Simulation summary

compound & symmetry & functional & volume [Å³ per atom] & measured \\
\hline
magnesium tetraborate & #148 & r²SCAN+rVV10 & 8.9 & - \\
WO3N2H4 & #154 & r²SCAN+rVV10 & 8.8 & volume = 8.96 Å³/atom (100 K, diffraction) \\
Ta4Sn3In5S8 & #156 & r²SCAN+rVV10 & 21.7 & - \\
SrTiSi2O7·3H2O & P1 & DFT-r2SCAN & 9.8 & - \\
MoTiH4 & #123 & DFT-r2SCAN & 7.1 & - \\
SnTi2ZnO6 & #147 & DFT-r2SCAN & 13.2 & - \\
palladium hydride & #186 & DFT-r2SCAN & 8.9 & PdH (Fm-3m): volume = 8.52 Å³/atom (diffraction) \\
CaP5 & #11 & DFT-r2SCAN & 21.1 & - \\
LaBiNb2O8 & C2 & r²SCAN+rVV10 & 13.2 & - \\
Sb3S4Cl & P21 & r²SCAN+rVV10 & 25.5 & - \\
YAg2 & I4/mmm & DFT-r2SCAN & 21.2 & - \\
K2Zn(CO3)2 & R-3m & DFT-r2SCAN & 12.0 & - \\
Tb4N2Se3 & C2/m & r²SCAN+rVV10 & 22.9 & volume = 23.02 Å³/atom (diffraction) \\
chalcopyrite BeSiAs2 & #122 & DFT-HSE06 & 18.9 & - \\
In3Hg2TaSe2 & #187 & r²SCAN+rVV10 & 24.2 & - \\
AlNbO4 & P2/c & DFT-r2SCAN & 10.0 & - \\
AlTh4P3 & #221 & DFT-r2SCAN & 26.3 & - \\
TaWO7Cl & #2 & r²SCAN+rVV10 & 14.1 & - \\
Li3SbTe3 & #160 & DFT-HSE06 & 28.4 & - \\
strontium chlorate & #43 & r²SCAN+rVV10 & 14.7 & - \\
K3Be2N5 & #41 & DFT-r2SCAN & 14.7 & - \\
Ba3In2O5Cl2 & I213 & r²SCAN+rVV10 & 22.9 & Ba3In2O5Cl2 (I4/mmm): volume = 18.64 Å³/atom (diffraction) \\
Th(SO4)2 & P4/nnc & DFT-r2SCAN & 15.0 & - \\
TiCu2Cs2Se4 & #132 & r²SCAN+rVV10 & 26.8 & volume = 27.08 Å³/atom (153 K, diffraction) \\
InBH4 & F-43m & r²SCAN+rVV10 & 12.4 & - \\
ReUB2 & #62 & DFT-r2SCAN & 12.6 & - \\
Th2SbN2 & #139 & r²SCAN+rVV10 & 22.5 & volume = 22.25 Å³/atom (diffraction) \\
TiNd2O2Se3 & #12 & DFT-r2SCAN & 21.3 & - \\
MoTeSe & #58 & HSE06+D3 & 20.9 & - \\
Ca2HgN & Cmcm & DFT-r2SCAN & 21.4 & - \\
LuPo & Fm-3m & r²SCAN+rVV10 & 29.4 & volume = 29.20 Å³/atom (diffraction) \\
CsTa(BO3)2 & R-3m & DFT-HSE06 & 14.6 & CsTa(BO3)2 (Pmn21): volume = 14.41 Å³/atom (diffraction) \\